## CsPbI3 (R-3)
HSE06 with spin-orbit coupling results
HSE06 lowest direct band gap minus fundamental band gap, both including spin–orbit coupling: 0.18 eV

## ZnAlPSe (Pmn21)
DFT-r2SCAN results
formation energy from the elements: -0.75 eV atom⁻¹

## Ca2Al2(B2O5)(BO3)2 (P-1)
DFT-r2SCAN results
crystal density: 2.53 g/cc
energy relative to competing phases: 83 meV atom⁻¹
cohesion energy: 6.50 eV atom⁻¹

## Ag2SnBr6 (P-31m)
r2SCAN+rVV10 results
formation energy from the elements: -0.61 eV atom⁻¹

## La2CuAuSe4 (P21212)
r2SCAN+rVV10 results
crystal density: 7.32 g/cc
energy relative to competing phases: 39 meV atom⁻¹
cohesion energy: 4.91 eV atom⁻¹

## MoBe22 (Fd-3m)
DFT-r2SCAN results
formation energy from the elements: -0.05 eV atom⁻¹

## La2CoRuO6 (P21/c)
a test of r2SCAN's magnetic order (no splitting calculated) results
HSE06 mean altermagnetic band splitting: 0.000 eV

## WSe2 (C2/m)
r2SCAN+rVV10 results
magnetic moment: 0.00 Bohr magnetons per atom

## Li2AuCl3 (R-3m)
r2SCAN+D4 results
V/N: 19.4 A^3/atom

## K2HgPdF6 (R-3)
DFT-r2SCAN results
computed smallest valence-to-conduction band separation at the same k-point: 1.41 eV

## Ca5Mn2O7 (Immm)
r2SCAN+U results
maximum local magnetic moment: 4.27 Bohr magnetons
volume magnetization μ_0M: 0.00 T
energy of the lowest non-ferromagnetic order relative to the ferromagnetic state: -16 meV per magnetic atom

## CuInGaO4 (R3m)
DFT-r2SCAN results
crystal density: 6.42 g/cc
energy relative to competing phases: 76 meV atom⁻¹
cohesion energy: 4.48 eV atom⁻¹
DOS(E_F): 0.10 per eV per atom

## scheelite-type KReO4
DFT-HSE06 results
V/N: 17.8 A^3/atom
experiment: volume = 16.92 Å³/atom (diffraction)

## NaSr2IO6 (P21/c)
DFT-PBE results
crystal density: 4.90 g/cc
energy relative to competing phases: -205 meV atom⁻¹
cohesion energy: 4.21 eV atom⁻¹

## HfTiCu (Cmcm)
DFT-PBE results
V/N: 17.1 A^3/atom

## Ba3Ca3TlBi2 (P-62m), element: F
r2SCAN+rVV10 results
average binding energy E_b of F in the voids of the host lattice: 5.70 eV atom⁻¹
ΔV/V_0 on F insertion: 1.0 %
fluorine uptake in atoms per formula unit: 1
energy above competing phases after full F insertion: 57 meV atom⁻¹
mean fluorine binding energy in the F-filled host: 5.70 eV

## ThNi4Hg (F-43m)
DFT-r2SCAN results
V/N: 14.9 A^3/atom

## Fe2Mo3N6 (Cm)
DFT-r2SCAN results
maximum local magnetic moment: 3.57 Bohr magnetons
volume magnetization μ_0M: 0.00 T
energy of the lowest non-ferromagnetic order relative to the ferromagnetic state: -90 meV per magnetic atom

## spinel CoFe2O4 (Fd-3m), transition: Curie
r2SCAN+U fit to orders results
mean-field Curie temperature from energy mapping: 379 K
Weiss constant from a fit to ordered spin states: -306 K
width of the magnon spectrum from mapping the energies of magnetic orders onto a spin model: 92 meV
spin-wave stiffness constant from a fit to the energies of magnetic configurations: 115 meV Å²
experiment: Curie-Weiss temperature = 812 K (inverse spinel)

## Ca2La3Fe3O12 (P1)
DFT-r2SCAN results
maximum local magnetic moment: 3.68 Bohr magnetons
volume magnetization μ_0M: 0.00 T
energy of the lowest non-ferromagnetic order relative to the ferromagnetic state: -117 meV per magnetic atom

## Rb2Tl2Al3F13 (C2/m)
a learned potential, on a structure that the potential relaxed and DFT didn't results
volume after relaxation with a machine-learning interatomic potential instead of DFT: 15.02 A^3/atom
ΔE_f with both energy and relaxation from an ML potential instead of DFT: -3.339 eV atom⁻¹
machine-learned force field energy above the hull of competing phases (MLFF-optimised geometry, not optimised by DFT): 24 meV atom⁻¹

## NaLi3(SO4)2 (C2)
DFT-HSE06 results
formation energy from the elements: -1.92 eV atom⁻¹

## PbSbO2I (I4mm)
r2SCAN+rVV10 results
crystal density: 7.63 g/cc
energy relative to competing phases: 70 meV atom⁻¹
cohesion energy: 3.77 eV atom⁻¹

## Sr2OsO6 (Cmcm)
a learned potential, on a structure that the potential relaxed and DFT didn't results
volume after relaxation with a machine-learning interatomic potential instead of DFT: 12.52 A^3/atom
ΔE_f with both energy and relaxation from an ML potential instead of DFT: -2.018 eV atom⁻¹
machine-learned force field energy above the hull of competing phases (MLFF-optimised geometry, not optimised by DFT): 12 meV atom⁻¹